According to PBE+D3(BJ), Pd3P2S8 [P-3m1] (-1% biaxial strain in the (0001) plane) (remark: without LO-TO splitting) has a highest-frequency Γ mode without LO–TO splitting of 701 cm⁻¹. In experiments on unstrained Pd3P2S8 (P-3m1), the highest zone-centre phonon is 720 cm⁻¹ (Raman). At the PBE level, LaZnSbS [P4/nmm] ((100) in-plane biaxial strain of -1.5%) shows a volume of 25.4 Å³ per atom. At the PBE level, a freestanding sheet of ordered W$_{0.5}$Mo$_{0.5}$O$_3$ (-1% equibiaxial in-plane strain) (remark: doubtful) shows an ionization potential (IP) of 8.58 eV. According to r²SCAN+rVV10, NiPSe$_3$ (nickel phosphorus triselenide) [R3] ((0001) in-plane biaxial strain of -0.75%) has a total magnetic moment per atom of 0.00 μB/atom.